Computed values

Task: estimate the HSEsol result for K2GeTe4 [P2_1/c].
Answer: total magnetic moment per atom 0.0 μ_B/atom

Task: estimate the GLLB-SC result for Cs4SrSn3Se9 [R3].
Answer: calculated E_g,dir − E_g (GLLB-SC) 0.00 eV

Task: estimate the r2SCAN meta-GGA result for the (110) Lu3Os4Si13 surface [Pm-3n].
Answer: specific surface energy 1.4 J/m^2

Task: estimate the GGA-PBEsol result for Y2O2(O2) [C2/m].
Answer: volume 13 Å³ per atom
In the lab, Y2O2(O2) (P21/c) shows a volume of 17.16 Å³/atom (diffraction).